* NaLa2O2(PO4) [C2]: r²SCAN+rVV10 volume 14.9 Å³/atom
* Cu2SiSe4 [I-42m]: DFT-r2SCAN volume 22.1 Å³/atom
* K4In13Bi10 [I-43m]: r²SCAN+rVV10 volume 36.2 Å³/atom
* RbReO2Cl4 [C2], non-spin-polarized: r²SCAN+rVV10 volume 23.6 Å³/atom
* Cs2AgBr4 [I4/mmm]: vdW-DF3-opt2 volume 36.1 Å³/atom
* Li4CdAs2 [Pmm2]: r²SCAN+rVV10 volume 17.0 Å³/atom
* Pb2Al2Te5 [P-3m1]: r²SCAN+rVV10 volume 33.8 Å³/atom
* CaRhH3 [P6_3/mmc]: DFT-r2SCAN volume 10.1 Å³/atom
* CuAuS [Cmcm]: DFT-HSE06 volume 19.3 Å³/atom
* SrSb2SeF [I4/mmm]: r²SCAN+rVV10 volume 25.1 Å³/atom
* LiAg2AlF6 [Fm-3m]: DFT-r2SCAN volume 11.1 Å³/atom
* Sc3CdN [Pm-3m]: DFT-r2SCAN volume 17.7 Å³/atom
* Ca3Al4Si2 [P-3m1]: DFT-PBE volume 22.4 Å³/atom
* chalcopyrite LiInTe2 [I-42d]: DFT-r2SCAN volume 33.4 Å³/atom
* Ba2HgBi [Fm-3m]: r²SCAN+rVV10 volume 37.2 Å³/atom
* Sr2Cd3O5 [R3m]: DFT-r2SCAN volume 16.9 Å³/atom
* LiLuMgN2 [P3m1]: DFT-r2SCAN volume 11.4 Å³/atom
* half-Heusler MgNiSb [F-43m]: r²SCAN+rVV10 volume 18.1 Å³/atom
* ScAuBe [Pnma]: DFT-r2SCAN volume 16.0 Å³/atom
* 2H-molybdenum ditelluride [P6_3/mmc]: optB86b-vdW volume 25.3 Å³/atom [experiment: volume = 24.96 Å³/atom (diffraction)]
* NiCd4 [Im-3m]: DFT-r2SCAN volume 21.8 Å³/atom
* SrSnGeSe4 [P2_1]: r²SCAN+rVV10 volume 28.7 Å³/atom
* LuNiP [P-6m2]: DFT-PBE volume 16.2 Å³/atom
* Rb2TlPb3F9 [Amm2]: DFT-r2SCAN volume 22.0 Å³/atom